First-principles data

| compound | space group | system | theory | result | observed |
|---|---|---|---|---|---|
| rhombohedral ZnScInO₄ | R3m | neutral O vacancy (V_O) (next to 3 In and 1 Zn), supercell of 28 atoms | LDA | computed widest gap near the Fermi level 1.260 eV; computed gap between filled and empty levels 1.260 eV | - |
| rhombohedral Al₄PAsSb₂ | R3m | Si atom occupying a P lattice site (Si_P), 1 in every 4 substituted | PBE | computed widest gap near the Fermi level 0.680 eV; computed gap between filled and empty levels 0.000 eV | - |
| orthorhombic Mo₂SBr₂ | Cmcm | neutral interstitial O (Oᵢ), supercell of 30 atoms | LDA | computed widest gap near the Fermi level 0.785 eV; computed gap between filled and empty levels 0.785 eV | Mo2SBr2 (Cmcm): band gap = 1.64 eV (single crystal, direct, freshly cleaved bulk crystal surface, p-type, scanning tunneling spectroscopy) |
| Sb2Te3 | - | sheet, under -2% of biaxial strain in its plane | r2SCAN+D3(BJ) | computed widest gap near the Fermi level 1.007 eV; computed gap between filled and empty levels 1.007 eV | - |
| triclinic AlGaO₃ | P1 | - | LDA | computed widest gap near the Fermi level 2.839 eV; computed gap between filled and empty levels 2.839 eV | AlGaO3 (alloy, R-3c): band gap = 6.45 eV (film, XPS energy-loss onset) |
| orthorhombic TiO₂ (titanium dioxide) | Pnma | - | PBE | computed widest gap near the Fermi level 3.159 eV; computed gap between filled and empty levels 3.159 eV | TiO2 (anatase, I41/amd): band gap = 3.2 eV |
| ordered Sn₀.₅Ge₀.₅Se₂ | - | atomically thin sheet | HSEsol | computed widest gap near the Fermi level 0.849 eV; computed gap between filled and empty levels 0.849 eV | - |
| rhombohedral ordered Mg₀.₅Zn₀.₅O | R-3m | - | r2SCANh | computed widest gap near the Fermi level 3.996 eV; computed gap between filled and empty levels 3.996 eV | Mg0.5Zn0.5O (alloy): band gap = 4.5 eV (film) |
| orthorhombic ordered Hf₀.₇₅Zr₀.₂₅O₂ | Amm2 | Si atom occupying a Hf lattice site (Si_Hf) (site 1 of 2), 1 in every 6 substituted | mBJ | computed widest gap near the Fermi level 5.007 eV; computed gap between filled and empty levels 5.007 eV | - |
| BiSbSe₂Te | - | neutral Bi antisite on the Sb site (Bi_Sb) in a sheet, supercell of 20 atoms | PBE0@PBE | computed widest gap near the Fermi level 2.044 eV; computed gap between filled and empty levels 2.044 eV | - |
| In4AlAsP4 | Cm | neutral Al-on-P antisite (site 1 of 4), 30-atom cell | r²SCAN | computed widest gap near the Fermi level 0.673 eV; computed gap between filled and empty levels 0.000 eV | - |
| CuPt-ordered Ga2PAs | R3m | - | HSE06@PBE | computed widest gap near the Fermi level 1.455 eV; computed gap between filled and empty levels 1.455 eV | GaP0.5As0.5 (alloy, F-43m): band gap = 2.05 eV |
| Ba2BiSbO4Cl2 | Amm2 | - | HSE06 | computed widest gap near the Fermi level 4.021 eV; computed gap between filled and empty levels 4.021 eV | - |
| monoclinic Ge₂SiN₄ | P2₁/m | neutral Si antisite on the Ge site (Si_Ge) (site 1 of 2), supercell of 28 atoms | PBE0@PBE | computed widest gap near the Fermi level 5.239 eV; computed gap between filled and empty levels 5.239 eV | - |
| MgBrI | - | sheet | HSE06 | computed widest gap near the Fermi level 4.604 eV; computed gap between filled and empty levels 4.604 eV | - |
| tetragonal NbAsO₅ (niobium oxide arsenate) | P4/nmm | Mo atom occupying an As lattice site (Mo_As), 1 in every 4 substituted | HSE06 | computed widest gap near the Fermi level 3.146 eV; computed gap between filled and empty levels 0.636 eV; net spin moment of the cell 0.999 μB; largest spin moment on one atom 0.599 μB | - |